TaNbO5 (Pm) by LDA -> volume 14 Å³ per atom
ordered Si₀.₂₅Ge₀.₇₅O₂ (Immm, orthorhombic) by HSE06@PBE -> theoretical smallest direct gap 4.180 eV
cubic pyrochlore Pb₂Ta₂O₇ by GGA-PBEsol -> density 9.652 g/cm³, mean distance to the nearest neighbour 2.085 Å, lattice constant a 10.69 Å, mean distance from the Pb site to its 2 nearest neighbours 2.315 Å
HfNb₅N₆ (C2/m, monoclinic) by RPBE -> density of states within about 0.4 eV of the Fermi level 0.360 states/eV per atom
ordered Ba₀.₅Ca₀.₅ZrO₃ (P4/mmm, tetragonal) by GGA-PBE -> lattice constant a 4.176 Å, lattice constant c 8.348 Å, density 5.200 g/cm³, mean distance to the nearest neighbour 2.244 Å, shortest distance from Zr to its first shell of neighbours 2.038 Å, longest distance from Zr to its first shell of neighbours 2.135 Å
TiSi (Cmmm), -2.4% uniaxial strain along [001] by LDA (remark: doubtful) -> energy relative to the unstrained cell 4.818 meV/atom
BN (Fmm2, orthorhombic) by rev-vdW-DF2 -> volume 9 Å³ per atom; vs measured: BN (F-43m): volume = 5.91 Å³/atom (diffraction)
VNbO₄ (Cmmm, orthorhombic), (100)-plane biaxial strain: -1% by MACE-MPA-0 (machine-learned potential) -> volume 11 Å³ per atom